Crystal & Space group & Case & experiment & Theory & Remark & Result \\
\hline
perovskite lanthanum vanadite & Pnma & ↑↓↑↓ spin stacking of (010) planes & LaVO3 (distorted perovskite, Pnma): ordered moment 1.3 μB (for V, neutron scattering) & PBE & - & DOS near E$_{F}$ (about ±0.4 eV) 0.480 states/eV per atom; highest spin moment of any atom 1.668 Bohr magnetons; total energy referenced to the ferromagnetically initialised calculation -23.84 meV per V atom \\
TmN & Fm-3m & - & volume 13.90 Å³/atom (diffraction) & r2SCAN+D4 & not the ground state & volume per atom 13.7 Å³ per atom \\
ScB3O6 & C2 & - & - & LAK & doubtful & electron band mass 2.55 mₑ \\
ordered Sn$_{0.0625}$Ge$_{0.3125}$Si$_{0.625}$ & P1 & - & - & PBE & doubtful: it includes the strain energy of another functional's geometry & formation energy 0.06 eV atom⁻¹ \\